Computed values

[SevenNet-l3i5+D3(BJ) (machine-learned potential)] orthorhombic Al2BiO8P (P222, no. 16): volume = 15.1 Å³ per atom
[DFT (PBE)] CsGaS2-mC16, -1.2% biaxial strain in the (001) plane: volume = 32.6 Å³ per atom [measured: unstrained CsGaS2 (C2/c): volume 30.83 Å³/atom (diffraction)]
[DFT (PBEsol)] monoclinic La3N5Sc2 (C2/m, no. 12), at 3 GPa: volume = 15.0 Å³ per atom
[DFT (PBE)] tetragonal AsBiCaMn (I4/mmm, no. 139): volume = 24.5 Å³ per atom
[DFT (PBEsol)] Li6WO6 (R-3): volume = 10.0 Å³ per atom
[SCAN] rhombohedral C2N3Ti5 (R-3m, no. 166): volume = 9.7 Å³ per atom
[rigid-ion Morse (force field)] hexagonal GeO2: volume = 16.6 Å³ per atom [measured: volume 13.54 Å³/atom (298 K, diffraction)]
[rVV10] trigonal GaGe2SbTe5 (P3m1, no. 156): volume = 29.9 Å³ per atom